Calculations on CdCr2GeO6 (space group R3) (in the unit cell of CdCr2SnO6) with mTASK yield a largest local spin magnetic moment μ_spin of 3.192 μB.

With r²SCAN, we obtain for AgCdLiS4Si (space group I-4) a mean atomic volume of 21.3 Å³/atom.

With MS-B86bl, we obtain for As2CdSi (space group Pmn21) a calculated band gap Eg of 0.00 eV. Experimentally, As2CdSi (I-42d) has a band gap of 1.55 eV.

With DFT-LDA, we obtain for CoPd2Pt2 (space group I4/mmm) (at p = 10 GPa) a net magnetic moment μ of 0.57 μB per atom.

Calculations on calcite-type InBO3 (space group R-3c) (-2% uniaxial strain along [1-100]) with r²SCAN yield a mean atomic volume of 10.5 Å³/atom. Experiment gives unstrained InBO3 (R-3c) a volume of 10.36 Å³/atom (296 K, diffraction).

Calculations on In3U (space group Pm-3m) with SevenNet-0 (machine-learned potential) yield a Voigt–Reuss–Hill shear modulus of 20.68 GPa, a polycrystalline Young's modulus (Hill) of 56.31 GPa, a Poisson's ratio (Voigt–Reuss–Hill average) of 0.362, a polycrystalline longitudinal sound velocity of 3.147 km s⁻¹, a transverse acoustic velocity vT in polycrystalline form of 1.465 km s⁻¹ and a Debye temperature from elastic constants of 167.8 K. Experiment gives it a Debye temperature of 174 K (AuCu3 type, powder, 0 K, calorimetric, approximate, not corrected for antiferromagnetic contribution, low-temperature specific heat).

With DFT-LDA, we obtain for B2Hf3N (space group P-3m1) an electronic density of states near the Fermi level (within about 0.2 eV) of 0.260 states/eV per atom.

Calculations on Mo3NbS8 (space group Imm2) with rVV10 yield a formation energy from the elements of -1.01 eV atom⁻¹.